{"formula": "carbon", "sg": "Fd-3m", "xc": "HSE06@PBE", "computed direct gap Eg,dir [eV]": 6.912, "experiment": "smallest direct gap = 7.3 eV (diamond)"}
{"formula": "MoNTi", "sg": "I-4m2", "case": "+1.6% isotropic strain within the (001) plane", "xc": "PBE", "D(E) averaged from about 0.2 eV below to about 0.2 eV above EF [states/eV per atom]": 0.607, "ΔE vs. the undeformed cell [meV/atom]": 7.792, "mean in-plane normal stress in the tension-positive convention [GPa]": 6.221}
{"formula": "zincblende niobium(III) nitride", "sg": "F-43m", "xc": "PBEsol", "D(E) averaged from about 0.2 eV below to about 0.2 eV above EF [states/eV per atom]": 0.642, "average Fermi velocity [10⁵ m/s]": 3.934}
{"formula": "InGaAlN3", "sg": "Cm", "xc": "SevenNet-0 (machine-learned potential)", "enthalpy of formation [eV/atom]": -0.60}
{"formula": "NbTa2C3", "sg": "P-3m1", "xc": "LAK", "computed electronic band gap [eV]": 0.00}
{"formula": "Cs4S4Se", "sg": "P-43m", "case": "+3% isotropic strain within the (111) plane", "xc": "PBEsol", "remark": "without LO-TO splitting", "highest Γ-point phonon frequency [cm^-1]": 276}
{"formula": "N8Nb3Ta3V2", "sg": "P3m1", "case": "-3% uniaxial strain parallel to [11-20]", "xc": "PBE", "D(E) averaged from about 0.4 eV below to about 0.4 eV above EF [states/eV per atom]": 0.119}
{"formula": "NbO6Sr2Zr", "sg": "P4/mmm", "case": "cell parameters taken from Sr2ZrMnO6", "xc": "PBE", "computed electronic band gap [eV]": 0.00}
{"formula": "Al2Eu3P4", "sg": "C2/c", "xc": "PBE+U", "enthalpy of formation [eV/atom]": -1.02}
{"formula": "yttrium monoaluminate", "sg": "R32", "case": "at 4 GPa", "xc": "MACE-MPA-0 (machine-learned potential)", "volume per atom [Å³ per atom]": 11.5, "experiment": "YAlO3 (P63/mmc) at ambient pressure: volume = 12.34 Å³/atom (diffraction)"}
{"formula": "CoNi4Si10", "sg": "R-3m", "case": "-2% uniaxial strain along [0001]", "xc": "GFN1-xTB (tight binding)", "volume per atom [Å³ per atom]": 14.5}
{"formula": "HfZrO4", "sg": "P-4m2", "case": "+2% uniaxial strain along [110]", "xc": "PBE", "ΔE vs. the undeformed cell [meV/atom]": 5.548, "σ (uniaxial, tension positive) [GPa]": 7.931}
{"formula": "2H-WSe2", "sg": "P63/mmc", "xc": "GW (G0W0 from PBE)", "remark": "doubtful", "computed electronic band gap [eV]": 1.43, "experiment": "band gap = 1.23 eV"}
{"formula": "Ge6SSe2Te3", "sg": "C2", "case": "-1% isotropic strain within the (001) plane", "xc": "HSE06@PBE", "remark": "doubtful: the step to a band edge, which was taken from another method's bands, may not hold here", "computed direct gap Eg,dir [eV]": 0.586}
{"formula": "ordered Zr0.5Ti0.5Si2", "sg": "Pmmn", "case": "+2% isotropic strain within the (010) plane", "xc": "LDA", "volume per atom [Å³ per atom]": 15.3}
{"formula": "AgLaZn", "sg": "P-6m2", "xc": "r²SCAN", "D(E) averaged from about 0.2 eV below to about 0.2 eV above EF [states/eV per atom]": 0.657, "average Fermi velocity [10⁵ m/s]": 4.487}
{"formula": "CrFe3", "sg": "R-3m", "xc": "PBE", "remark": "not the ground state", "volume per atom [Å³ per atom]": 10.9}
{"formula": "GaMn", "sg": "P213", "xc": "PBEsol", "net spin moment [μB/atom]": 1.02}
{"formula": "HfNbO8Si2", "sg": "P2", "case": "-2.4% uniaxial strain parallel to [100]", "xc": "PBE", "volume per atom [Å³ per atom]": 10.9}
{"formula": "AlCoCuTi", "sg": "P4mm", "xc": "PBEsol", "ρ_calc [g/cm3]": 6.490, "mean nearest-neighbor separation [angstrom]": 2.493, "a [angstrom]": 2.803, "lattice parameter c [angstrom]": 6.426, "average distance from the Cu site to its 14 nearest neighbors [angstrom]": 2.756}
{"formula": "AlFe3La2Si", "sg": "P21/c", "xc": "PBE", "enthalpy of formation [eV/atom]": -0.21}
{"formula": "pyrargyrite silver orthothioantimonite", "case": "+1.2% isotropic strain within the (0001) plane", "xc": "PET-OMat-S+D3(BJ) (machine-learned potential)", "volume per atom [Å³ per atom]": 21.3, "experiment": "unstrained Ag3SbS3 (R3c): volume = 21.94 Å³/atom (diffraction)"}
{"formula": "ordered Hg0.5Mg0.5Se", "sg": "P3m1", "case": "at 1 GPa", "xc": "SevenNet-l3i5 (machine-learned potential)", "remark": "without LO-TO splitting", "highest Γ-point phonon frequency [cm^-1]": 260}
{"formula": "ordered Zr0.25Hf0.75Si", "sg": "Pm", "case": "cell parameters taken from ZrTi3Si4", "xc": "r²SCAN", "mean nearest-neighbor separation [angstrom]": 2.501, "average distance from the Hf site to its 7 nearest neighbors [angstrom]": 2.667}
{"formula": "BInN2", "sg": "P3m1", "case": "cell parameters taken from GaBN2", "xc": "r²SCAN", "me* [m0]": 0.33}
{"formula": "ordered Ge0.1Si0.9", "sg": "Cm", "case": "-2% uniaxial strain parallel to [010]", "xc": "PBEsol", "remark": "doubtful: the gap is so narrow that the bands may be inverted", "me* [m0]": 0.26}
{"formula": "Ba2O6PbZr", "sg": "I4/m", "case": "+0.8% isotropic strain within the (001) plane", "xc": "HSE06@PBE", "computed electronic band gap [eV]": 3.80}
{"formula": "AlPb2", "sg": "I4/mmm", "xc": "PBEsol", "remark": "doubtful", "average Fermi velocity [10⁵ m/s]": 9.019}
{"formula": "ordered Ge1.5Si1.5N4", "sg": "R3", "xc": "PET-OMAD-S (machine-learned potential)", "volume per atom [Å³ per atom]": 10.4}
{"formula": "GeHf2Si3Zr2", "sg": "Pm", "xc": "SCAN", "D(E) averaged from about 0.2 eV below to about 0.2 eV above EF [states/eV per atom]": 0.245}
{"formula": "Cd2S2SeZn", "sg": "P3m1", "xc": "HSE06", "computed electronic band gap [eV]": 1.61}
{"formula": "Co3Fe4Ni", "sg": "P4/mmm", "xc": "PET-OMat-S (machine-learned potential)", "enthalpy of formation [eV/atom]": -0.02}